PBEsol predicts that tetragonal BaCdPt (space group P4/nmm, No. 129) has a volume per atom of 26 Å³/atom. r2SCAN predicts that cubic aluminum nitride (space group F4̄3m, No. 216) (6 GPa) has a volume per atom of 10 Å³/atom. Experiment gives AlN (P63mc) at ambient pressure a volume of 10.43 Å³/atom (diffraction). HSE12s gives orthorhombic LaRuSi₂ (space group Cmcm, No. 63) a volume per atom of 19 Å³/atom. PBEsol gives tetragonal Os₂Rh₅Cu (space group I4/mmm, No. 139) a volume per atom of 13 Å³/atom. SevenNet-0 (machine-learned potential) predicts that Co5Cu2 (space group C2/m) has a volume per atom of 11 Å³/atom. HSE06 predicts that tetragonal Ca₂CoNi₃P₄ (space group P4̄m2, No. 115) (remark: doubtful) has a volume per atom of 14 Å³/atom. PBEsol predicts that trigonal Ga₃Al₂SbN₃As₃ (space group P31m, No. 157) has a volume per atom of 17 Å³/atom. EAM (force field) predicts that orthorhombic Co₂Pt₂Ni₃ (space group Cmmm, No. 65) has a volume per atom of 12 Å³/atom. PET-OMat-S (machine-learned potential) gives orthorhombic RhIn₂ (space group Fmmm, No. 69) a volume per atom of 22 Å³/atom. r2SCAN+rVV10 predicts that HfPt2S6 (space group C2/m) has a volume per atom of 20 Å³/atom. r2SCAN predicts that hexagonal AgHgAl₂O₄ (space group P6̄m2, No. 187) has a volume per atom of 12 Å³/atom. PBEsol predicts that orthorhombic Mg₃Sb₂O₈ (space group Cmce, No. 64) has a volume per atom of 12 Å³/atom. PET-OMAD-S (machine-learned potential) predicts that orthorhombic LuPdAl (space group Pnma, No. 62) (+1.5% axial strain in the [001] direction) has a volume per atom of 19 Å³/atom. PBEsol predicts that orthorhombic Cr₂Ni₂AgAu₃ (space group Fmmm, No. 69) has a volume per atom of 15 Å³/atom. PBEsol predicts that Sn3CGe2 (space group P-4m2) has a volume per atom of 24 Å³/atom. PET-OMat-S+D3(BJ) (machine-learned potential) predicts that orthorhombic Rb₄CsI₅ (space group Immm, No. 71) has a volume per atom of 51 Å³/atom. LDA gives rock salt yttrium nitride (space group Fm3̄m, No. 225) (-0.75% axial strain in the [001] direction) a volume per atom of 14 Å³/atom. In experiments on unstrained YN (Fm-3m), the volume is 14.50 Å³/atom (diffraction). r2SCAN predicts that orthorhombic Sc₂VAsO₈ (space group Amm2, No. 38) (under biaxial strain of +0.75% in the (001) plane) has a volume per atom of 13 Å³/atom. MACE-MPA-0+D3(BJ) (machine-learned potential) predicts that trigonal HfTi₂SnS₈ (space group P3m1, No. 156) has a volume per atom of 21 Å³/atom. SevenNet-l3i5 (machine-learned potential) predicts that β-mercury sulfide (space group F4̄3m, No. 216) (+3.6% axial strain in the [110] direction) has a volume per atom of 27 Å³/atom. Experiment gives unstrained HgS (F-43m) a volume of 25.05 Å³/atom (diffraction). HSE06 predicts that trigonal Sr₂In₆Ga (space group P3̄m1, No. 164) has a volume per atom of 28 Å³/atom. PET-OMAD-S+D3(BJ) (machine-learned potential) gives trigonal Ga₃AlTeSe₃ (space group P3m1, No. 156) (1 GPa) a volume per atom of 24 Å³/atom. HSE06 predicts that In4GaN5 (space group I4/m) (+0.8% uniaxial strain along [100]) has a volume per atom of 12 Å³/atom. r2SCAN gives monoclinic CsIn₅S₈ (space group C2/m, No. 12) a volume per atom of 24 Å³/atom.